DFT results

Ga2Al2N3As (Cm), +1% biaxial strain in the (010) plane by LDA => volume 13.2 Å³ per atom
InAl5P2As4 (Pmm2), +1.2% biaxial strain in the (010) plane by GFN1-xTB (tight binding) => volume 22.6 Å³ per atom
Ta₃Te₄ (P6₃/m) by PBE => volume 26.2 Å³ per atom
Cu₂InAlO₄ (P-3m1), ε_biax = +1.6% in the (0001) plane by SevenNet-0+D3(BJ) (machine-learned potential) => volume 12.1 Å³ per atom
Mn₂SbAs (P-6m2) by PBEsol => volume 16.9 Å³ per atom
Ti₃Mo₃Co₇ (R3m), ε_biax = -1.5% in the (11-20) plane by PET-OMAD-S (machine-learned potential) => volume 12.0 Å³ per atom
NaSn2As2 (R-3m) by r2SCAN => volume 25.9 Å³ per atom [experiment: volume 25.55 Å³/atom (diffraction)]
AsGaAlSb₃ (Imm2) by PW91 => volume 31.3 Å³ per atom
Ge₅SiN₈ (Pm), ε_biax = +2% in the (100) plane by PBEsol => volume 12.3 Å³ per atom
cubic perovskite PbTiO₃ by WC => volume 12.1 Å³ per atom [experiment: PbTiO3 (P4mm): volume 12.63 Å³/atom (diffraction)]
B₂NAs (P-4m2), -0.5% [001] uniaxial strain by GFN1-xTB (tight binding) => volume 9.5 Å³ per atom
TaRuIrCo (Pmmm), +1.6% [100] uniaxial strain by r2SCAN => volume 13.9 Å³ per atom
Nb₃AsP₂ (Cm), ordered, space group Cm, 25% unlike pairs by PET-OMAD-S (machine-learned potential) => volume 16.1 Å³ per atom
ZrTiSi2 (Cmmm) by PET-OMAD-S (machine-learned potential) => volume 15.9 Å³ per atom
Mo₂Ru₂CP₃ (P3m1), ε_biax = +1.5% in the (0001) plane by PET-MAD-S 1.6 (machine-learned potential) => volume 13.3 Å³ per atom
HfTiO4 (P21), +3% uniaxial strain along [001] by r2SCAN => volume 10.7 Å³ per atom